Calculated properties

compound  symmetry  system  method  calculated band gap [eV]  experiment
YBi2O4Cl  P4/mmm, tetragonal  -  DFT-HSE06  2.38  band gap 2.5 eV (powder, diffuse reflectance)
IrCo3Si4  R3, rhombohedral  biaxially strained by -1% in the (0001) plane  DFT (LDA)  0.00  -
CaPbSn2O6  P4/mmm, tetragonal  -  DFT-PBEsol  1.56  -
MoSeTe  -  sheet, +3.6% biaxial strain in its plane  HSE06@PBE  1.34  -
NiRu  Pm-3m  on the lattice of NiAl  DFT-PBE  0.00  -
GeSi2N4  Cc, monoclinic  biaxially strained by -2.25% in the (001) plane, cell otherwise fixed  HSE06@PBE  5.25  -
In2Ga2SSe3  P3m1  -3% biaxial strain in the (0001) plane, other dimensions held  DFT-HSE06  1.84  -
LiTaO3  P21/c  -  DFT-HSE06  5.59  LiTaO3 (R3c): band gap 4.8 eV (powder, UV-vis diffuse reflectance)
FeSi-type RuSi  -  biaxially strained by +1% in the (001) plane  TPSS  0.18  unstrained RuSi (P213): band gap 0.26 eV (electrical transport)
YGaN2  P3m1  +2.4% biaxial strain in the (0001) plane, other dimensions held  DFT-HSE06  1.77  -
CuInSSe  R3m  -  DFT-PBE  0.00  CuInSSe (I-42d): band gap 1.25 eV (powder, diffuse reflectance)
In5GaP3As3  Cm, monoclinic  -  DFT-PBE  0.23  -